GGA-PBEsol gives Cs2NiTe2 (space group C2/m) a density of 5.432 g/cm³, a mean distance to the nearest neighbour of 3.024 Å, a lattice constant a of 11.79 Å, a lattice constant b of 8.184 Å, a lattice constant c of 3.878 Å and a β of the conventional cell of 108.7 °.
r²SCAN gives Mg4HfGeO8 (space group C2/m) a density of 5.149 g/cm³, a mean distance to the nearest neighbour of 1.953 Å, a lattice constant a of 10.42 Å, a lattice constant b of 5.971 Å, a lattice constant c of 6.056 Å and a β of the conventional cell of 125.3 °.
r²SCAN gives Ni6CuAgGa4 (space group I4/mmm) a density of 9.202 g/cm³, a mean distance to the nearest neighbour of 2.462 Å, a lattice constant a of 4.018 Å, a lattice constant c of 17.94 Å and a mean distance from the Ga site to its 8 nearest neighbours of 2.460 Å.
GGA-PBEsol predicts that zinc fluoride (space group Fm-3m) has a density of 5.522 g/cm³, a mean distance to the nearest neighbour of 2.161 Å, a lattice constant a of 4.991 Å and a mean distance from the Zn site to its 8 nearest neighbours of 2.161 Å. When ZnF2 (tetragonal, P42/mnm) is measured, the density is 4.84 g/cm³.
r²SCAN predicts that YPb3 (space group Pm-3m) has a density of 10.27 g/cm³, a mean distance to the nearest neighbour of 3.438 Å, a lattice constant a of 4.862 Å and a mean distance from the Pb site to its 12 nearest neighbours of 3.438 Å. In experiments on it, a = 4.823 Å (diffraction).
r²SCAN predicts that Fe4PdMn4 (space group I4/mmm) has a density of 7.322 g/cm³, a mean distance to the nearest neighbour of 2.603 Å, a lattice constant a of 8.234 Å, a lattice constant c of 3.676 Å and a mean distance from the Pd site to its 12 nearest neighbours of 2.716 Å.
r²SCAN predicts that Ga4Al3NSb6 (space group R3m) has a density of 4.952 g/cm³, a mean distance to the nearest neighbour of 2.507 Å, a lattice constant a of 4.212 Å, a lattice constant c of 72.30 Å and a mean distance from the Sb site to its 4 nearest neighbours of 2.628 Å.
GGA-PBEsol predicts that CrMn2Co (space group Fm-3m) (biaxial ε_∥ = +2.4%, (110) plane) (remark: doubtful) has a density of 7.954 g/cm³, a mean distance to the nearest neighbour of 2.431 Å, a shortest distance from Mn to its first shell of neighbours of 2.429 Å, a longest distance from Mn to its first shell of neighbours of 2.502 Å and a strain normal to the (110) plane of -1.558 %.
r²SCAN gives PdPt3In4 (space group Im-3m) (+0.75% uniaxial strain along [110]) a density of 13.55 g/cm³, a mean distance to the nearest neighbour of 2.837 Å, a shortest distance from In to its first shell of neighbours of 2.837 Å, a longest distance from In to its first shell of neighbours of 2.843 Å and a mean transverse strain of -0.328 %.
r²SCAN predicts that Hg5CdS3Se3 (space group P3m1) has a density of 7.211 g/cm³, a mean distance to the nearest neighbour of 2.602 Å, a lattice constant a of 4.283 Å, a lattice constant c of 21.00 Å and a mean distance from the Cd site to its 4 nearest neighbours of 2.619 Å.
rev-vdW-DF2 predicts that vanadium diselenide (space group R3m) has a density of 5.897 g/cm³, a mean distance to the nearest neighbour of 2.484 Å, a lattice constant a of 3.322 Å, a lattice constant c of 36.92 Å and a mean distance from the V site to its 6 nearest neighbours of 2.485 Å.
r²SCAN gives Cs2NbBr6 (space group C2/m) a density of 4.359 g/cm³, a mean distance to the nearest neighbour of 2.861 Å, a lattice constant a of 13.29 Å, a lattice constant b of 7.670 Å, a lattice constant c of 7.673 Å and a β of the conventional cell of 125.3 °.
HSE06+D3 gives ordered SiS1.5Se0.5 (space group P1) (P1-ordered) a density of 2.352 g/cm³, a mean distance to the nearest neighbour of 2.150 Å, a lattice constant a of 6.516 Å, a lattice constant b of 6.526 Å and a lattice constant c of 7.939 Å.
r²SCAN predicts that Y4CuAuZn2 (space group Pmm2) has a density of 6.955 g/cm³, a mean distance to the nearest neighbour of 3.038 Å, a lattice constant a of 3.561 Å, a lattice constant b of 5.003 Å, a lattice constant c of 10.01 Å and a mean distance from the Cu site to its 14 nearest neighbours of 3.266 Å.
HSE06 predicts that Tl3NbO4 (space group I-42m) has a density of 6.912 g/cm³, a mean distance to the nearest neighbour of 2.182 Å, a lattice constant a of 5.764 Å, a lattice constant c of 11.14 Å and a mean distance from the Tl site to its 4 nearest neighbours of 2.738 Å.
r²SCAN predicts that In4GaScAs6 (space group Pmm2) has a density of 5.147 g/cm³, a mean distance to the nearest neighbour of 2.580 Å, a lattice constant a of 4.263 Å, a lattice constant b of 12.85 Å, a lattice constant c of 6.028 Å and a mean distance from the As site to its 4 nearest neighbours of 2.616 Å.
r²SCAN predicts that ZrRhPdPt (space group Pmmm) has a density of 13.02 g/cm³, a mean distance to the nearest neighbour of 2.794 Å, a lattice constant a of 3.937 Å, a lattice constant b of 3.966 Å, a lattice constant c of 4.049 Å and a mean distance from the Pt site to its 12 nearest neighbours of 2.817 Å.
HSE06 predicts that rubidium bromide (space group R3m) has a density of 3.234 g/cm³, a mean distance to the nearest neighbour of 3.479 Å, a lattice constant a of 4.817 Å, a lattice constant c of 25.35 Å and a mean distance from the Br site to its 6 nearest neighbours of 3.493 Å. When RbBr (Fm-3m) is measured, the density is 3.364 g/cm³ (single crystal, 260 K).
GGA-PBEsol gives Co2Pd2Pt (space group I4mm) a density of 13.34 g/cm³, a mean distance to the nearest neighbour of 2.543 Å, a lattice constant a of 2.663 Å, a lattice constant c of 18.46 Å and a mean distance from the Pt site to its 12 nearest neighbours of 2.688 Å.
r²SCAN gives Zr5Ta (space group P-62m) a density of 7.846 g/cm³, a mean distance to the nearest neighbour of 3.089 Å, a lattice constant a of 5.524 Å, a lattice constant c of 5.103 Å and a mean distance from the Zr site to its 12 nearest neighbours of 3.174 Å.
HSE06 predicts that MgHgZn2TeSe3 (space group Cm) (Cm order with 50% unlike pairs) has a density of 5.574 g/cm³, a mean distance to the nearest neighbour of 2.534 Å, a lattice constant a of 11.89 Å, a lattice constant b of 8.485 Å, a lattice constant c of 8.507 Å and a β of the conventional cell of 90.34 °.
r²SCAN gives FeCoRuGe (space group P3m1) (P3m1 configuration, 67% heteroatomic pairs) a density of 9.577 g/cm³, a mean distance to the nearest neighbour of 2.484 Å, a lattice constant a of 4.136 Å and a lattice constant c of 10.13 Å.
r2SCAN+rVV10 predicts that ZrTaNi4Te6 (space group Pm) has a density of 7.520 g/cm³, a mean distance to the nearest neighbour of 2.559 Å, a lattice constant a of 7.486 Å, a lattice constant b of 3.814 Å, a lattice constant c of 10.29 Å and a β of the conventional cell of 106.9 °.
GGA-PBEsol predicts that LiAgGe2 (space group P-6m2) has a density of 3.374 g/cm³, a mean distance to the nearest neighbour of 2.405 Å, a lattice constant a of 4.595 Å, a lattice constant c of 6.999 Å and a mean distance from the Ge site to its first shell of neighbours of 2.170 Å.
r²SCAN gives LaPtSnSi (space group Cmcm) a density of 8.830 g/cm³, a mean distance to the nearest neighbour of 2.707 Å, a lattice constant a of 4.421 Å, a lattice constant b of 18.32 Å, a lattice constant c of 4.466 Å and a mean distance from the Sn site to its 3 nearest neighbours of 2.759 Å.
r²SCAN gives CoPTe (space group P213) a density of 7.293 g/cm³, a mean distance to the nearest neighbour of 2.384 Å, a lattice constant a of 5.829 Å and a mean distance from the Te site to its 4 nearest neighbours of 2.519 Å.
GGA-PBEsol predicts that Rb2AgP (space group Cmcm) has a density of 4.255 g/cm³, a mean distance to the nearest neighbour of 2.946 Å, a lattice constant a of 10.25 Å, a lattice constant b of 7.796 Å, a lattice constant c of 6.053 Å and a mean distance from the Rb site to its 15 nearest neighbours of 3.755 Å.
HSE06+D3 gives C6H4F4Br2As2 (space group P-1) a density of 2.522 g/cm³, a mean distance to the nearest neighbour of 1.350 Å, a lattice constant a of 6.095 Å, a lattice constant b of 6.664 Å, a lattice constant c of 8.821 Å and a mean distance from the As site to its 2 nearest neighbours of 1.849 Å.
r²SCAN gives Au3PS4 (space group I-42m) a density of 7.427 g/cm³, a mean distance to the nearest neighbour of 2.241 Å, a lattice constant a of 5.571 Å, a lattice constant c of 10.81 Å and a mean distance from the Au site to its 4 nearest neighbours of 2.508 Å.
HSE06 predicts that MgY2Se4 (space group I-4) has a density of 3.662 g/cm³, a mean distance to the nearest neighbour of 2.628 Å, a lattice constant a of 6.052 Å, a lattice constant c of 12.83 Å and a mean distance from the Y site to its 4 nearest neighbours of 2.723 Å.
r2SCAN+D3(BJ) predicts that ordered Ta0.5Nb0.5STe (space group P3m1) has a density of 7.111 g/cm³, a mean distance to the nearest neighbour of 2.605 Å, a lattice constant a of 3.500 Å, a lattice constant c of 26.11 Å and a mean distance from the Nb site to its 6 nearest neighbours of 2.573 Å.
r2SCAN+rVV10 gives HfZrMoSe6 (space group P312) a density of 6.425 g/cm³, a mean distance to the nearest neighbour of 2.622 Å, a lattice constant a of 6.358 Å, a lattice constant c of 6.197 Å and a mean distance from the Mo site to its 6 nearest neighbours of 2.610 Å.